DFT results

At the DFT-r2SCAN level, tetragonal Ca2Sc2CBi2 [I4/mmm] shows a Re εr at 633 nm wavelength of 12 and an imaginary dielectric function ε2(633 nm) of 8.7.
At the DFT-r2SCAN level, hexagonal La2Pt7Ga12 [P-6] shows a La 5d partial density of states at the Fermi level per eV per La atom of 0.43, a La 4f partial density of states at the Fermi level per eV per La atom of 0.055, a Pt 5d partial density of states at the Fermi level per eV per Pt atom of 0.15, a Ga 4s partial density of states at the Fermi level per eV per Ga atom of 0.034 and a Ga 4p partial density of states at the Fermi level per eV per Ga atom of 0.17.
At the DFT-r2SCAN level, monoclinic ordered BaIn1.5Ga0.5 [Cm] shows a Ba 5d partial density of states at the Fermi level per eV per Ba atom of 0.16, an In 5s partial density of states at the Fermi level per eV per In atom of 0.031, an In 5p partial density of states at the Fermi level per eV per In atom of 0.14, a Ga 4s partial density of states at the Fermi level per eV per Ga atom of 0.047 and a Ga 4p partial density of states at the Fermi level per eV per Ga atom of 0.14.
At the DFT-r2SCAN level, trigonal RbKPbF6 [P-31c] shows a ΔE(VB1–VB2) of 0.00 eV.
At the DFT-r2SCAN level, tetragonal TiPt7Si2 [I4/mmm] shows a NN Pt–Si separation of 2.45 Å, a Pt–Pt nearest-neighbor distance of 2.79 Å and a NN Ti–Pt separation of 2.79 Å.
According to DFT-r2SCAN, tetragonal LaCuAl3 [I4mm] has a 3p orbital population per Al atom (occupied states) of 2.2 and an occupied Al 3p band centre relative to EF of -2.92 eV.
According to DFT-r2SCAN, Ti2NbAl3 [Cmmm] has a density of states at the Fermi energy of 0.60 per eV per atom.
According to DFT-r2SCAN, tetragonal Sc2MgAl [P4/mmm] has a (ρλ)_max (worst transport axis) of 14.0 ×10⁻¹⁶ Ω m².
According to DFT-r2SCAN, Ni5SiBi [P4/mmm] has a C11 of 249 GPa, a C12 of 133 GPa, a C13 of 133 GPa, a C33 of 235 GPa, a C44 of 52.4 GPa and a C66 of 69.7 GPa.
At the DFT-r2SCAN level, orthorhombic BaMg7Zn5 [Imm2] shows an imaginary part of the interband dielectric function at 0.5 eV of 121, an imaginary part of the interband dielectric function at 0.75 eV of 85, an imaginary part of the interband dielectric function at 1 eV of 58, an imaginary part of the interband dielectric function at 1.25 eV of 58, an imaginary part of the interband dielectric function at 1.5 eV of 45 and an imaginary part of the interband dielectric function at 2 eV of 21.
At the DFT-r2SCAN level, YRh5Si2 [Immm] shows an imaginary part of the interband dielectric function at 3 eV of 15 and an imaginary part of the interband dielectric function at 5 eV of 6.2.
At the r²SCAN+rVV10 level, monoclinic Y6Sb2Te3S [C2/m] shows an unscreened Drude plasma energy of 2.46 eV, a minimum unscreened plasma energy over polarizations of 1.80 eV, a position of the lowest plasmon resonance of 15.74 eV, a percentage of solar radiation absorbed by an opaque slab of 58 %, a VLT (10 nm film) of 56 % and a bandwidth of hyperbolic dispersion of 0.00 eV.
According to r²SCAN+rVV10, monoclinic Ba2(CN2)Cl2 [C2/m] has a formation energy of -1.88 eV atom⁻¹.
According to r²SCAN shifted to the HSE06 gap, rhombohedral K4Pb3O8 [R-3m] has a RI (long-wavelength limit) of 1.99, a high-frequency relative permittivity of 3.97, an index of refraction at 589 nm of 2.16, a Δn(λ → ∞) of 0.113, an optical anisotropy Δn (589 nm) of 0.179 and a photon energy at which the direct absorption coefficient reaches 1 μm⁻¹ of 1.98 eV.
At the r²SCAN+rVV10 level, rhombohedral Al7Se10 [R32] shows an avg. Bader charge (Al) of 2.17 e and an avg. Bader charge (Se) of -1.48 e.
At the DFT-r2SCAN level, trigonal BiPdSnO6 [P-31c] shows a 5s orbital population per Sn atom (occupied states) of 0.6, an occupied Sn 5s band centre relative to EF of -6.64 eV, a 5p orbital population per Sn atom (occupied states) of 0.9, an occupied Sn 5p band centre relative to EF of -4.46 eV, a 2p orbital population per O atom (occupied states) of 4.9 and an occupied O 2p band centre relative to EF of -3.20 eV.
At the DFT-r2SCAN level, tetragonal Sr2Pd5Cu2Bi [P4/mbm] shows a volume per atom of 18.8 Å³/atom.
At the r²SCAN+rVV10 level, orthorhombic NaSn(HPO4)F [Pnma] shows a convex hull distance ΔE_hull of 0.0 meV/atom, an E_coh of 4.69 eV atom⁻¹, a density of 3.74 g/cm3 and a spin-orbit-corrected formation energy per atom of -2.158 eV atom⁻¹.
At the r²SCAN+rVV10 level, orthorhombic PtBr2Cl2 [Cmmm] shows a formation energy of -0.48 eV atom⁻¹.
According to r²SCAN+rVV10 shifted to the HSE06 gap, monoclinic C21H15BrO [Cc] has a nb(589 nm) of 1.64, a 589 nm index of refraction with vibration direction nearly normal to (001) of 1.98 and an index of refraction at 8° to the a-axis for a wavelength of 589 nm of 2.68.
At the r²SCAN+rVV10 level, K2InAlSe4 [I-4] shows a ΔE(VB1–VB2) of 0.56 eV.
At the DFT-r2SCAN level, orthorhombic CdBeS2 [Pna2_1] shows an electron effective mass for density of states calculations of 0.30 m_e, a conduction-band effective DOS at 300 K of 4.1e+18 cm^-3, a spacing of the two lowest CBs of 0.72 eV, an effective mass of a hole (m*h) of 1.1 m_e, a mh* (DOS) of 1.3 m_e and a NV (300 K) of 3.7e+19 cm^-3.
At the DFT-r2SCAN level, monoclinic Ag2Al [Cm] shows an imaginary part of the interband dielectric function at 0.5 eV of 81, an imaginary part of the interband dielectric function at 0.75 eV of 48, an imaginary part of the interband dielectric function at 1 eV of 30, an imaginary part of the interband dielectric function at 1.25 eV of 21, an imaginary part of the interband dielectric function at 1.5 eV of 19 and an imaginary part of the interband dielectric function at 2 eV of 19.
At the r²SCAN+rVV10 level, rhombohedral Zr3TaTe8 [R-3m] shows an imaginary part of the interband dielectric function at 3 eV of 5.6 and an imaginary part of the interband dielectric function at 5 eV of 9.8.
As measured, IrGa (Pm-3m) has a formation enthalpy of -86.6 kJ/mol (give or take 0.019, by direct synthesis calorimetry). According to DFT-r2SCAN, CsCl-type IrGa [Pm-3m] has a formation energy of -0.43 eV atom⁻¹.
According to DFT-r2SCAN, monoclinic Y(SeO3)2 [P2_1/c] has a hole effective mass at 10° from the normal to the ab plane of 3.4 m_e, a mh* along b of 3.5 m_e and a hole mass 10° off the a-axis of 9.3 m_e.
At the r²SCAN shifted to the HSE06 gap level, Sr2ZnNpS5 [Cmc21] shows a calculated E_onset − Eg of 0.28 eV, a photon energy at which the direct absorption coefficient reaches 10 μm⁻¹ of 3.60 eV, an α_dir(589 nm) of 0.00 per μm and a theoretical maximum power conversion efficiency of a 0.5 μm thick solar cell from direct absorption of 8.5 %.
At the DFT-r2SCAN level, Mn2Rh6B [Fm-3m] shows a lightness in the CIE L*a*b* color space of 82, a color coordinate a* of 2, a CIELAB b* of 3 and a colour coordinate C* (CIELAB) of 3.
According to DFT-r2SCAN, monoclinic VWMo [Cm] has a formation energy of -0.11 eV atom⁻¹.
At the DFT-r2SCAN level, Tutton salt Tl2Zn(SO4)2·6H2O shows a formation energy of -1.24 eV atom⁻¹.
At the DFT-r2SCAN level, hexagonal Ti2NiPtAl2 [P-6m2] shows a mean Bader basin volume V_Bader of Ti of 10.7 Å^3, a mean Bader basin volume V_Bader of Ni of 20.2 Å^3, a mean Bader basin volume V_Bader of Pt of 29.2 Å^3 and a mean Bader basin volume V_Bader of Al of 8.5 Å^3.
According to r²SCAN+rVV10, C14H8O3 [P21212] has a mean Bader basin volume V_Bader of C of 9.7 Å^3, a mean Bader basin volume V_Bader of H of 5.9 Å^3 and a mean Bader basin volume V_Bader of O of 16.6 Å^3.